{"compound": "lithium peroxide", "space_group": "No. 187", "method": "PBEsol", "volume [Å³/atom]": 8, "experimental value": "LiO (P63/mmc): volume 8.47 Å³/atom (diffraction)"}
{"compound": "Sc4GaAs5", "space_group": "Imm2", "method": "PBEsol", "remark": "doubtful", "mean electronic relative permittivity": 9.817, "long-wavelength refractive index (mean over directions)": 3.133}
{"compound": "weberite-type La3TaO7", "system": "ε_[010] = -1%, uniaxial", "method": "r2SCAN", "energy relative to the unstrained cell [meV/atom]": 0.675, "uniaxial stress, positive in tension [GPa]": -1.448}
{"compound": "Li2H4O2BrI", "space_group": "Pmm2", "system": "-0.5% uniaxial strain along [001]", "method": "LDA", "remark": "without LO-TO splitting", "top optical phonon [cm-1]": 3300}
{"compound": "CaPdGe", "space_group": "P63/mmc", "method": "MACE-MPA-0 (machine-learned potential)", "volume [Å³/atom]": 22}
{"compound": "NbSe2H", "space_group": "No. 160", "method": "PBEsol on HSE06 bands + spin-orbit coupling", "electron mobility at 300 K (mean over directions) [cm²/(V s)]": 169.1, "electron mobility at 300 K (in the basal plane) [cm²/(V s)]": 152.4, "electron mobility at 300 K (along c) [cm²/(V s)]": 202.5}
{"compound": "Sb3InSe2S2Te2", "space_group": "No. 8", "method": "rVV10", "mean electron mass [m_e]": 0.19}
{"compound": "Ag2Zn2In2Te3Se3", "space_group": "No. 1", "method": "PET-OMAD-S (machine-learned potential)", "volume [Å³/atom]": 28}